Calculated properties

1. Au3In2Bi (C2/m): PET-OMAD-S (machine-learned potential) volume per atom 22 Å^3/atom
2. Sc2Ti2Se7 (C2/m): MACE-MPA-0 (machine-learned potential) volume per atom 28 Å^3/atom
3. ordered Sn0.5Ge0.5 (F-43m): LDA volume per atom 27 Å^3/atom
4. Cu3In5 (Pm), -0.5% biaxial strain in the (001) plane: PET-OMat-S (machine-learned potential) volume per atom 21 Å^3/atom
5. LaNi4Al8 (I4/mmm): PBE volume per atom 15 Å^3/atom
6. ordered Sr2AsCl0.2Br0.8 (R-3m): PBEsol volume per atom 32 Å^3/atom
7. La2MnCoSi2 (P-4m2): SevenNet-0 (machine-learned potential) volume per atom 20 Å^3/atom
8. cristobalite-like BAsO4, +2% [110] uniaxial strain: PBE volume per atom 12 Å^3/atom; vs experimental value: unstrained BAsO4 (I-4): volume 11.26 Å³/atom (diffraction)